Simulation summary

With HSE06@PBE, we obtain for CsO in Immm a theoretical electronic band gap of 3.37 eV.

With HSEsol, we obtain for akimotoite (MgSiO3) in R-3 a theoretical electronic band gap of 7.92 eV. Experiment gives MgSiO3 (enstatite, Pbca) a band gap of 8.8 eV (300 K, normal-incidence specular reflectance).

Calculations on C15 CaNi2 in Fd-3m with DFT (r2SCAN) yield a theoretical electronic band gap of 0.00 eV. As measured, it has a band gap of 0 eV (a metal, no gap).

With DFT-PBEsol, we obtain for AlB2-type ZrB2 in P6/mmm (-1% biaxial strain in the (10-10) plane) a theoretical electronic band gap of 0.00 eV.

With HSE06@PBE, we obtain for WZ AlAs a theoretical electronic band gap of 2.38 eV. When AlAs (cubic, F-43m) is measured, the band gap is 2.16 eV (indirect).

Calculations on cubic Laves phase YAl2 with DFT (r2SCAN) yield a theoretical electronic band gap of 0.00 eV. Measurements on it find a band gap of 0 eV (a metal, no gap).

Calculations on ordered Hg0.5Zn0.5Se0.5Te0.5 in R3m with hybrid DFT (HSE06) yield a theoretical electronic band gap of 0.28 eV.

With DFT-PBEsol, we obtain for CaNi2Ge2 in I4/mmm a theoretical electronic band gap of 0.00 eV.

With DFT-PBEsol, we obtain for YScGaN3 in P3m1 (-2.25% equibiaxial strain in (0001)) a theoretical electronic band gap of 0.64 eV.

With DFT-PBE, we obtain for LaAl2Sb2 in P-3m1 (in the unit cell of LaAl2Ge2) a theoretical electronic band gap of 0.00 eV.

Calculations on cubic Ca2Ge with DFT (r2SCAN) yield a theoretical electronic band gap of 0.79 eV.

With GW (G0W0@LDA), we obtain for zinc-blende GaP in F-43m a theoretical electronic band gap of 2.23 eV. Measurements on it find a band gap of 2.24 eV (300 K).

With HSE06@PBE, we obtain for LiHF2 in R-3m a theoretical electronic band gap of 10.53 eV.

With PBE0, we obtain for ordered GaP0.5Sb0.5 in P-4m2 a theoretical electronic band gap of 1.45 eV.

With GW (G0W0@PBE), we obtain for 3C-SiC in F-43m a theoretical electronic band gap of 2.22 eV. In experiments on it, the band gap is 2.36 eV (3C, 298 K).

Calculations on KCu2Se2 in I4/mmm with DFT (LDA) yield a theoretical electronic band gap of 0.00 eV.

Calculations on LiNCO in R3m with PBE0@PBE yield a theoretical electronic band gap of 7.05 eV.

With HSE06@PBE, we obtain for wurtzite CdS in P63mc (at 6 GPa) a theoretical electronic band gap of 2.32 eV. In experiments on CdS (wurtzite, P63mc) at ambient pressure, the band gap is 2.42 eV (at Γ).

With DFT-PBEsol, we obtain for TiMo2CN2 in P-6m2 a theoretical electronic band gap of 0.00 eV.

Calculations on NaN3 in R-3m with GW (G0W0@PBE) yield a theoretical electronic band gap of 7.45 eV.

With LAK, we obtain for Sc2GaN3 in I4/mmm (in the unit cell of Sc2AlN3) a theoretical electronic band gap of 1.01 eV.

Calculations on CsCl-type CsBr (pressurized to 4 GPa) with GW (G0W0@PBE) yield a theoretical electronic band gap of 6.50 eV. In experiments on CsBr (Pm-3m) at ambient pressure, the band gap is 7.3 eV.

Calculations on B3 ZnO with HSE06@PBE yield a theoretical electronic band gap of 2.44 eV. In the lab, it shows a band gap of 3.27 eV (zinc blende).

With DFT-PBEsol, we obtain for HfZrBSi in P4/mmm (in the unit cell of HfZrCSi) a theoretical electronic band gap of 0.00 eV.